Calculations on Al3In4As4P3 (R3m) (external pressure of 3 GPa) with DFT-HSE06 yield a calculated smallest direct gap of 1.459 eV.
With SCAN+rVV10, we obtain for In2Si2O7 (Fd-3m) (at 5 GPa) a calculated smallest direct gap of 3.286 eV.
Calculations on octafluoronaphthalene (C10F8) with HISS yield a calculated smallest direct gap of 4.266 eV.
With AM05, we obtain for Ti3SrO7 (P21/m) (+2% [100] uniaxial strain, lateral dimensions fixed) a calculated smallest direct gap of 2.809 eV.
With DFT-r2SCAN, we obtain for SnBr4 (C2/c) (at 8 GPa) a calculated smallest direct gap of 2.481 eV.
With r2SCAN-L, we obtain for AgScP2Se6 (P-31c) a calculated smallest direct gap of 1.678 eV.
With DD-PBE0, we obtain for monoclinic benzene (C6H6) (P21/c) (+3% (001) biaxial strain, out-of-plane dimension fixed) a calculated smallest direct gap of 7.292 eV.
With HSE06+D3(BJ), we obtain for C18H12Cl4 (P-1) (remark: doubtful: the cell isn't fully relaxed) a calculated smallest direct gap of 2.128 eV and a hole mass (harmonic mean over directions) of 0.882 m_e.
Calculations on Ga3In3S2Te4 (Cm) with HSE06+D3(BJ) yield a calculated smallest direct gap of 1.516 eV.
With DFT-HSE06, we obtain for Ca2OSe (P4/nmm) a calculated smallest direct gap of 3.552 eV.
With PBE0@PBE, we obtain for Sn2Rb2O3 (R-3m) (+2.4% shear, axes [1-100] and [0001]) a calculated smallest direct gap of 2.320 eV.
With DFT-HSE06, we obtain for Bi2CN2O2 (P-3m1) (+2.4% (10-10) biaxial strain, out-of-plane dimension fixed) a calculated smallest direct gap of 3.119 eV, an energy relative to the unstrained cell of 12.33 meV/atom and a mean in-plane stress, positive in tension of 5.396 GPa.
With DFT-HSE06, we obtain for Al2Ga5N7 (Imm2) (ordering with Imm2 symmetry, 43% of pairs unlike) a calculated smallest direct gap of 3.522 eV.
With DFT-HSE06, we obtain for HgPbSe2 (I-42d) (with the lattice vectors of CdHgSe2) a calculated smallest direct gap of 1.776 eV.
With DFT-HSE06, we obtain for ST12 Ge a calculated smallest direct gap of 1.022 eV and a median energy of the optical transitions of 2.959 eV.
With DD-r2SCANH, we obtain for Cd3Zn2Se5 (I-4m2) a calculated smallest direct gap of 1.955 eV. As measured, Cd0.6Zn0.4Se (alloy, hexagonal wurtzite, P63mc) has a band gap of 2.2 eV (film, 300 K, optical transmission).